Computed values

Formula	Space group	System	Method	Remark	Result	observed
InAl<sub>4</sub>P<sub>3</sub>As<sub>2</sub>	Cm	neutral aluminum interstitial, periodic cell with 30 atoms	PBE	-	calculated maximum bandgap in the neighbourhood of the Fermi energy 0.466 eV; calculated highest occupied to lowest unoccupied eigenvalue gap 0.000 eV	-
AlIn<sub>3</sub>N<sub>4</sub>	P-43m	-	PET-OMat-S+D3(BJ) (machine-learned potential)	-	transverse acoustic velocity v<sub>T</sub> in polycrystalline form 3.333 km/s; Debye temperature (elastic) 456.9 K	-
NaLiTa<sub>2</sub>O<sub>6</sub>	R3	-	r²SCAN	-	static dielectric constant ε<sub>0</sub> 16.6	-
W<sub>2</sub>S<sub>3</sub>Te	Pmn2<sub>1</sub>	-	r²SCAN+rVV10	-	calculated E<sub>g</sub>^dir 1.282 eV	-
Zn<sub>5</sub>S<sub>2</sub>Se<sub>2</sub>Te(100) slab	Imm2	6.0 Å thick film	optB88-vdW	-	calculated E<sub>g</sub>^dir 1.413 eV	-
lead iodide (PbI<sub>2</sub>)	P4<sub>2</sub>/mnm	-	LDA	doubtful: it includes the strain energy of another functional's geometry	formation energy from the elements -0.89 eV atom⁻¹	PbI2 (P-3m1): formation enthalpy = -175.48 kJ/mol (298 K)
ZnTe	F-43m	-	Stillinger-Weber (force field)	-	average volume per atom 28.4 A^3/atom	volume = 28.22 Å³/atom (diffraction)
cesium platinum iodide (Cs<sub>2</sub>PtI<sub>6</sub>)	Fm-3m	(111) slab, 6.5 Å thick film	PBEsol	-	ionization potential 5.45 eV	-
Nb<sub>4</sub>C<sub>2</sub>PS	P-6m2	carbon-site nitrogen, 1-in-8 doping, with +2.4% equibiaxial strain parallel to (0001)	RPBE	doubtful: it includes the strain energy of another functional's geometry	ΔE<sub>sub</sub> -0.28 eV	-
Li<sub>7</sub>Mg	P-6m2	magnesium-site zinc, 1-in-6 replacement	r²SCAN	-	ΔE<sub>sub</sub> -0.14 eV	-
Na<sub>3</sub>TaNb<sub>2</sub>O<sub>9</sub>	Amm2	-	PBEsol	-	average volume per atom 12.3 A^3/atom	-
Zr<sub>3</sub>TiN<sub>2</sub>	Amm2	-	PET-OMat-S (machine-learned potential)	-	average volume per atom 15.3 A^3/atom	-